When Ti4Al3 (space group P6/mmm) is calculated with PET-MAD-S 1.6 (machine-learned potential) (remark: without LO-TO splitting), the highest zone-center phonon frequency is 488 cm-1. We ran r2SCAN meta-GGA on tetragonal HfO₂ (remark: without LO-TO splitting) and found that its highest zone-center phonon frequency is 676 cm-1. Measurements on HfO2 (P21/c) find a highest zone-centre phonon of 773 cm⁻¹ (Raman scattering). We ran HSE06 hybrid DFT on the actinium rhodium hydride AcRhH₆ (space group R-3m) (under biaxial strain of -2% in the (0001) plane) (remark: without LO-TO splitting) and found that its highest zone-center phonon frequency is 2024 cm-1. We ran rVV10 on Ga₄Al₄TeSe₇ (space group P3m1) (+2% [11-20] uniaxial strain, lateral dimensions fixed) (remark: without LO-TO splitting) and found that its highest zone-center phonon frequency is 429 cm-1. We ran r2SCAN meta-GGA on the Zr-Ir-Ag-In compound ZrIrAgIn (space group F-43m) (remark: without LO-TO splitting) and found that its highest zone-center phonon frequency is 176 cm-1. We ran PET-MAD-S 1.6 (machine-learned potential) on the tin carbide Sn₇C (space group P-43m) (shear strain of +3% between the [001] and [110] directions) (remark: without LO-TO splitting) and found that its highest zone-center phonon frequency is 454 cm-1. We ran r2SCAN meta-GGA on Mg5AsP7 (space group Cm) (remark: without LO-TO splitting) and found that its highest zone-center phonon frequency is 506 cm-1. We ran PET-OMAD-S (machine-learned potential) on the copper indium selenide CuInSe₂ (space group P3m1) (remark: without LO-TO splitting) and found that its highest zone-center phonon frequency is 226 cm-1. In the lab, CuInSe2 (I-42d) shows a highest zone-centre phonon of 212 cm⁻¹ (unpolarised far-infrared reflectivity). When the titanium molybdenum selenide TiMo₂Se₆ (space group P3m1) (under biaxial strain of -1.5% in the (0001) plane) is calculated with rVV10 (remark: without LO-TO splitting), the highest zone-center phonon frequency is 326 cm-1. When AsSeBr (space group P2₁/m) (lattice parameters set to AsSeCl values) is calculated with r2SCAN+D3(BJ) (remark: without LO-TO splitting), the highest zone-center phonon frequency is 269 cm-1. We ran vdW-DF2 on the tin sulfide SnS₂ (space group Pnnm) (remark: without LO-TO splitting) and found that its highest zone-center phonon frequency is 408 cm-1. As measured, SnS2 (P-3m1) has a highest zone-centre phonon of 339 cm⁻¹ (single crystal, room-temperature far-infrared reflectivity). We ran DFT (PBEsol) on the gallium arsenide GaAs (shear strain of +1.5% between the [110] and [001] directions) (remark: without LO-TO splitting) and found that its highest zone-center phonon frequency is 266 cm-1. When unstrained GaAs (F-43m) is measured, the highest zone-centre phonon is 269 cm⁻¹ (far-infrared ellipsometry). When Rb₂MoF₄Br₂ (space group I4/mmm) is calculated with HSE06 hybrid DFT (remark: without LO-TO splitting), the highest zone-center phonon frequency is 597 cm-1. When AgInC₄N₄ (space group P-43m) (external pressure of 6 GPa) is calculated with DFT (PBEsol) (remark: without LO-TO splitting), the highest zone-center phonon frequency is 2340 cm-1. We ran DFT (PBEsol) on NaRhSe2 (space group R-3m) (on the lattice of NaRhS2) (remark: without LO-TO splitting) and found that its highest zone-center phonon frequency is 282 cm-1. When the indium gallium aluminum nitride InGaAl₂N₄ (space group R-3m) (-2% [0001] uniaxial strain) is calculated with DFT (PBEsol) (remark: without LO-TO splitting), the highest zone-center phonon frequency is 729 cm-1.